Formula & Symmetry & System & Theory & Remark & Volume [Å³ per atom] & lab value \\
\hline
K2NiF4-type La$_{2}$NiO$_{4}$ & - & - & SevenNet-l3i5 (machine-learned potential) & not the ground state & 13.7 & volume = 13.61 Å³/atom (diffraction) \\
2H-LiTaSe$_{2}$ & P6$_{3}$/mmc & - & optB88-vdW & - & 18.4 & - \\
C$_{32}$H$_{16}$O$_{6}$ & P2$_{1}$/c & - & HSE06+D3(BJ) & doubtful: the cell isn't fully relaxed & 10.2 & volume = 10.56 Å³/atom (diffraction) \\
RuO4 & C2/c & -2% biaxial strain in the (100) plane & r2SCAN+D3(BJ) & - & 14.1 & - \\
LaGa$_{3}$ & I4/mmm & - & PET-OMat-S (machine-learned potential) & - & 22.2 & - \\
Mn$_{3}$P & Cmcm & - & r2SCAN & not the ground state & 13.0 & Mn3P (I-4): volume = 12.13 Å³/atom (diffraction) \\
TaOsAgO$_{6}$ & P312 & (0001) plane strained biaxially by -1% & PBEsol & - & 12.3 & - \\
Ba2Li2HfS5 & C2/m & - & r2SCAN & - & 23.4 & - \\
ScSiIO$_{6}$ & P312 & - & MS-B86bl & - & 10.9 & - \\
In2Al5P6As & R3m & -0.75% biaxial strain in the (11-20) plane & HSE06 & - & 22.0 & - \\
C$_{3}$H$_{9}$ClSn & P2$_{1}$/m & - & HSE06+D3 & - & 12.1 & - \\
AgIn$_{3}$Sb$_{3}$ & I4mm & under 6 GPa pressure & r2SCAN & - & 23.3 & - \\
Mg$_{2}$Ag$_{3}$PdAl$_{4}$ & P1 & - & PBEsol & - & 16.8 & - \\
LuInAl$_{2}$O$_{6}$ & P4/mmm & - & SevenNet-l3i5 (machine-learned potential) & - & 10.0 & - \\
NiCu5 & Cmmm & at 5 GPa & HISS & - & 11.2 & - \\
Y$_{2}$Zr$_{2}$S$_{7}$ & C2/m & - & r2SCAN & - & 28.6 & - \\